When β-cristobalite-type GeO2 [I-42d] (+3% biaxial strain in the (001) plane) is calculated with r2SCAN (remark: doubtful: two programs disagree under PBEsol), the lattice thermal conductivity parallel to c (300 K) is 6.984 W/(m·K) and the average lattice thermal conductivity of the isotopically pure crystal at 300 K is 10.95 W/(m·K). When GeO2 (P42/mnm) is measured, the thermal conductivity is 52.9 W/(m K) (film, 1100 nm, along c, 300 K, time-domain thermoreflectance).